DFT results

1T-titanium(IV) sulfide, Bi at the Ti position, 1 in every 9 substituted by PET-MAD-S 1.6 (machine-learned potential) (remark: doubtful: it includes the strain energy of another functional's geometry) -> substitutional energy 4.78 eV
tetragonal Ca₃CdO₄ [P4/mmm, no. 123], (110) slab, 11.9-Å-thick slab by DFT-HSE06 -> calculated band gap 3.25 eV
rutile-type palladium(II) fluoride by DFT-PBEsol -> unit-cell parameter a 4.828 Å, lattice constant c 3.465 Å, theoretical density 5.939 g cm⁻³, average nearest-neighbor distance 2.088 Å, shortest interatomic distance 2.088 Å; vs measured: a = 4.931, c = 3.367 Å (rutile), density = 5.8 g/cm³ (tetragonal)
orthorhombic ordered Mg₀.₂Zn₀.₈S [Imm2, no. 44], (100) slab, 7.6-Å-thick slab by DFT-PBEsol -> ionisation energy 6.14 eV
Hf2ZrSnSe8 [P1] by DFT-PBE -> mean nearest-neighbour (NN) distance of tin for a coordination number of 7 2.941 Å
orthorhombic Re₂MoO₉ [Cmmm, no. 65], F at the O position (site 3 of 4), 11.1% F doping by DFT-PBEsol -> unit-cell parameter a 7.331 Å, b lattice parameter 12.75 Å, lattice constant c 3.829 Å, average distance from the dopant site to its 2 nearest neighbors 1.914 Å, relative variation of the volume per atom 1.124 %
tetragonal Ag₂InGaTe₄ [I4̄, no. 82] by PET-OMat-S (machine-learned potential) -> Hill shear modulus 14.26 GPa, modulus of elasticity (Hill average) 37.97 GPa, enthalpy of mixing ΔH_mix from the I4̄2d end members AgInTe₂ and AgGaTe₂ 1.308 meV per atom, isotropic Poisson ratio (VRH) 0.332, longitudinal sound speed in the polycrystalline material 3.162 km/s, transverse elastic wave velocity in the polycrystal 1.587 km/s
tetragonal BaCdAsF [P4/nmm, no. 129], (100) slab, 4.4-Å-thick slab by rSCAN -> ionisation energy 3.79 eV
rhombohedral NiAl₄ [R3̄m, no. 166], neutral Ni vacancy defect, 35-atom host supercell, Al-rich regime by DFT-PBE -> defect formation energy 0.39 eV
hexagonal ordered Sn₀.₂₅Ge₀.₇₅ [P6₃mc, no. 186], Al at the Sn position, 25% Al doping by DFT-PBE -> average DOS within approximately ±0.4 eV of the Fermi level 0.174 states/eV per atom
wurtzite zinc(II) sulfide [P6₃mc, no. 186], (101̄0) slab, 13.0-Å-thick slab by DFT-HSE06 -> electron affinity 2.92 eV; vs measured: ZnS (phase not stated): electron affinity = 3.9 eV (300 K)
orthorhombic TiSnS₄ [Imma, no. 74], (110) slab, 10.2-Å-thick slab by DFT-PBE -> ionisation energy 6.27 eV
dhcp Al [P63/mmc], Pb substituting for Al (site 1 of 2), under +2% of biaxial strain in the (0001) plane, 1 in 36 by r²SCAN+D3(BJ) -> average DOS within approximately ±0.4 eV of the Fermi level 0.383 states/eV per atom
rhombohedral InGaSeTe [R3m, no. 160] by PET-OMAD-S+D3(BJ) (machine-learned potential) -> E_f -0.34 eV/atom
Zr2CO [P4/mmm] by SevenNet-l3i5 (machine-learned potential) -> E_f -1.66 eV/atom
zinc(II) oxide, (101̄0) slab, 5.6-Å-thick slab by PW91 -> ionisation energy 6.07 eV; vs measured: ionisation energy = 7.82 eV ((10-10) face)
tetragonal MgPbO₂ [P4mm, no. 99], 2D sheet, 2L by HSE06@PBE -> calculated minimum vertical band gap 3.293 eV
monoclinic Sn₃Si₂GeO₁₂ [P2, no. 3] by SevenNet-0 (machine-learned potential) -> frequency of the highest optical mode at Γ in the computed cell 1051 1/cm
cubic Ba₆N₂BiAs [Fm3̄m, no. 225] by PET-MAD-S 1.6+D3(BJ) (machine-learned potential) (remark: doubtful: the cell and its end members may not have kept one structure) -> enthalpy of mixing ΔH_mix from the Pm3̄m end members Ba₃NBi and Ba₃NAs 5.906 meV per atom
trigonal GaAlNAs [P3m1, no. 156], (112̄0) slab, 10.8-Å-thick slab by DFT-PBE -> average nearest-neighbor distance 2.029 Å, slab thickness between the outermost nuclei 10.32 Å, shortest interatomic distance 1.816 Å
orthorhombic RuRhCoAl₃ [Amm2, no. 38], neutral Rh vacancy defect, 24-atom supercell, elemental reference states by PET-MAD-S 1.6 (machine-learned potential) -> defect formation energy 2.61 eV
trigonal ordered In₀.₅Ga₀.₅S [P3̄m1, no. 164], 2D sheet, number of layers: 1 by PET-OMAD-S+D3(BJ) (machine-learned potential) -> cleavage energy E_cl 0.45 J/m²
orthorhombic ordered LaAl₁.₅In₀.₅ [Pmm2, no. 25] by DFT-PBEsol -> unit-cell parameter a 3.808 Å, b lattice parameter 4.698 Å, lattice constant c 8.156 Å
trigonal HfPt₂S₆ [P3̄1m, no. 162], 2D sheet, number of layers: 1 by PBE+D3(BJ) -> ionisation energy 6.16 eV